DFT results

Task: estimate the HSE06 result for cubic MgAl₂Se₄ (space group Fd3̄m) (remark: without LO-TO splitting).
Answer: highest Γ-point phonon frequency 375 cm^-1

Q: What does r²SCAN give for orthorhombic NbTaW₂Si₂ (space group Fmm2) (lattice parameters set to HfTaW₂Si₂ values)?
A: The average DOS within approximately ±0.2 eV of the Fermi level is 0.719 states/eV per atom, the direction-averaged Drude plasma frequency is 4.194 eV and the orientation-averaged ρλ product is 11.48 10⁻¹⁶ Ω m².

Task: estimate the vdW-DF3-opt2 result for L12 TaIr₃ (space group Pm3̄m).
Answer: cell volume per atom 14.9 A^3/atom
In experiments on it, the volume is 14.70 Å³/atom (diffraction).

Q: What does r²SCAN give for trigonal LiIrSe₂ (space group P3̄m1)?
A: The average electron effective mass is 0.34 mₑ.

Q: What does HSE06@PBE give for tetragonal InBN₂ (space group P4̄m2) (P = 4.5 GPa)?
A: The calculated band gap Eg is 2.03 eV.

Q: What does AM05 give for trigonal Cd₄Hg₂STe₅ (space group P3m1)?
A: The cell volume per atom is 33.2 A^3/atom.

Q: What does rVV10 give for orthorhombic PdNO₂Cl₆ (space group Cmmm) (P = 1.5 GPa)?
A: The average DOS within approximately ±0.2 eV of the Fermi level is 0.792 states/eV per atom, the electron spin polarization in an energy window around EF is -34.91 % and the maximum site-projected spin moment is 0.116 Bohr magnetons.

Q: What does rVV10 give for AlBN2 (space group Pm) (+2% uniaxial strain along [100])?
A: The calculated smallest valence-to-conduction band gap at the same k-point is 2.837 eV.

Q: What does GLLB-SC give for rhombohedral Co₄P₄SeS₃ (space group R3)?
A: The calculated smallest valence-to-conduction band gap at the same k-point is 1.836 eV.

Q: What does rVV10 give for KTlPdCl3Br (space group Pm)?
A: The E_form is -1.22 eV/atom.

Task: estimate the HSE06 result for monoclinic Y₃Zn₂CdIn₆ (space group C2/m).
Answer: average DOS within approximately ±0.4 eV of the Fermi level 0.298 states/eV per atom

Task: estimate the HSE06+D3 result for hydrogen bromide phase III (P = 0.5 GPa).
Answer: cell volume per atom 22.6 A^3/atom
Experiment gives HBr (Cmc21) at ambient pressure a volume of 23.36 Å³/atom (diffraction).

Q: What does PET-OMat-S (machine-learned potential) give for tetragonal BeZnGe₂N₄ (space group I4̄)?
A: The lowest zone-centre optic mode frequency (negative when imaginary) is 190.7 cm^-1, the lattice thermal conductivity (κxx + κyy + κzz)/3 at 300 K is 41.85 W m-1 K-1, the κL perpendicular to c at 300 K is 40.64 W m-1 K-1, the lattice thermal conductivity parallel to c (300 K) is 44.27 W m-1 K-1 and the average lattice thermal conductivity of the isotopically pure crystal at 300 K is 49.11 W m-1 K-1.

Task: estimate the optB88-vdW result for CaZn2Si2 (space group I4/mmm).
Answer: average DOS within approximately ±0.4 eV of the Fermi level 0.223 states/eV per atom

Q: What does PBEsol give for cubic perovskite MgTlF₃ (P = 2 GPa)?
A: The calculated smallest valence-to-conduction band gap at the same k-point is 4.044 eV.

Task: estimate the PBEsol result for CaScLi2Ga2 (space group P-3m1) (on the lattice of CaScCu2Ga2) (remark: without LO-TO splitting).
Answer: highest Γ-point phonon frequency 483 cm^-1